compound & symmetry & system & lab value & theory & remark & result \\
\hline
CaIn₂O₄ & Fd-3m & - & - & r²SCAN & - & volume 14.3 Å³/atom \\
MgTa₂O₆ & P4₂/mnm & +3% (001) biaxial strain, out-of-plane dimension fixed & unstrained MgTa2O6 (P42/mnm): band gap 4.28 eV (absorption edge in optical transmission) & revTPSS & - & theoretical band gap 2.82 eV \\
IrB₂ & Pmmn & - & - & HSE06 & - & formation energy -0.16 eV/atom \\
HfZr₃P₄ & Pm-3m & - & - & PET-OMAD-S (machine-learned potential) & - & formation energy -1.41 eV/atom \\
epsilon-Ag₃Sn & Pmmn & (001) biaxial strain, ε = +2% & unstrained Ag3Sn (Pmmn): band gap 0 eV (a metal, no gap) & WC & - & theoretical band gap 0.00 eV \\
PbSnO3 & R-3 & - & - & r²SCAN & - & lowest optical phonon at the zone centre (negative if imaginary) 85.97 cm⁻¹; mean lattice thermal conductivity at 300 K 9.721 W/(m K); lattice thermal conductivity across the c axis at 300 K 14.01 W/(m K); mean lattice thermal conductivity at 300 K with a single isotope of each element 9.788 W/(m K) \\
ZrTa2Ge2Si4 & C222 & - & - & GGA-PBEsol & - & phonon-limited resistivity at 300 K 16.3 μΩ cm \\
MgBe3P2N6 & P1 & - & - & GGA-PBEsol & - & volume 8.5 Å³/atom \\
Li₂CdSiSeS₂Te & P1 & - & - & GGA-PBEsol & - & longitudinal speed of sound in a polycrystal 3.952 km/s; transverse speed of sound in a polycrystal 2.025 km/s; elastic Debye temperature 237.6 K \\
MgFePt₂ & P4/mmm & (001) biaxial strain, ε = +1% & - & LDA & - & density of states within about 0.2 eV of the Fermi level 0.547 states/eV per atom; mean Fermi velocity 4.684 10⁵ m/s; spin polarisation near the Fermi level -49.57 %; largest spin moment on one atom 2.976 μB \\
AgCuCdSiSe₄ & I-4 & [110] axis strained uniaxially by +2.4% & - & r²SCAN & - & volume 24.1 Å³/atom \\
Pt₅InGa & P4/mmm & - & - & SCAN & doubtful: it includes the strain energy of another functional's geometry & formation energy -0.46 eV/atom \\